1. inverse spinel zinc orthostannate (Imma, orthorhombic): r2SCAN+rVV10 atomic volume 11 Å³/atom
2. CsNbB₂O₆ (Pmn2₁, orthorhombic): r2SCAN with the gap of HSE06, with independent particles n_max at 450 nm 1.85
3. Ti₄ZnBi₂ (I4/mcm, tetragonal): r²SCAN maximum local magnetic moment 0.94 Bohr magnetons, saturation magnetisation μ_0M_s 0.41 T, modulus of the electron spin polarization P(E_F) 22 %, energy of the lowest non-ferromagnetic order relative to the ferromagnetic state 14 meV per magnetic atom
4. β-indium monoselenide (P6₃/mmc, hexagonal): r2SCAN+rVV10 largest eigenvalue of κ_lat (r2SCAN, phonon BTE, T = 300 K) 12.03 W/m·K
5. cubic Laves phase LaIr₂: r²SCAN ρ 15.22 g/cc, ΔE vs. competing phases -116 meV/atom, E_coh 6.84 eV/atom, N(E_F) 0.31 per eV per atom
6. Ag2BeGeS4 (I-4), (100) surface: r²SCAN surface energy γ 0.6 J/m^2
7. In₁₁Se₁₆ (P4̄m2, tetragonal): r2SCAN, for the best-conducting or the mean polarisation (remark: above a zero of ε1 at 0.82 eV that is too damped to count) first plasmon energy E_p (best-conducting or mean polarisation) 15.53 eV
8. ScZr3 (Pm-3m): r2SCAN+rVV10 shear modulus 35 GPa, elastic modulus (E) 93 GPa
9. Ga₅As₃Te₃ (Pmm2, orthorhombic): HSE06 with spin-orbit coupling HSE06 k-linear spin-splitting coefficient at the CBM 1.611 eV Å, overall single-axis fraction of the CBM spin texture (HSE06) 89 %, HSE06 lowest direct band gap minus fundamental band gap, both including spin–orbit coupling 0.01 eV, overall single-axis fraction of the VBM spin texture (HSE06) 78 %, HSE06 VBM valley splitting 0.000 meV, HSE06 Rashba fraction of the CBM spin texture 24 %
10. Bi₂Ge₃O₉ (P6₃/m, hexagonal), temperature: 300, mass of: Ge, mass: 28.1: Boltzmann equation in r2SCAN, with Ge's mass set to 28.1 average lattice thermal conductivity at room temperature (BTE, r2SCAN) with the atomic mass of one element changed 1.08 W/m·K, phonon thermal conductivity κ_ph in the highest-κ direction at room temperature, from the Boltzmann equation with r2SCAN and a modified mass for one element 1.08 W/m·K, r2SCAN BTE phonon thermal conductivity κ_ph in the direction of poorest heat conduction at room temperature, with one element assigned a different mass 1.07 W/m·K, ratio of κ_ph along the most conductive direction to that along the least conductive at room temperature with one element assigned a different mass (Boltzmann transport, r²SCAN meta-GGA) 1.00, isotopically pure average lattice thermal conductivity at room temperature (r2SCAN, BTE, one element's mass changed) 1.08 W/m·K, mean fractional linewidth ⟨Γ/ω⟩ at room temperature from the phonon BTE (r2SCAN, one element assigned a different mass) 6.26 %
11. β-NaFeO2-type LGSe: r²SCAN atomic volume 23 Å³/atom [measured: volume = 22.98 Å³/atom (diffraction)]
12. rhombohedral LaAlO3 (R-3c): r2SCANh atomic volume 11 Å³/atom [measured: volume = 10.85 Å³/atom (diffraction)]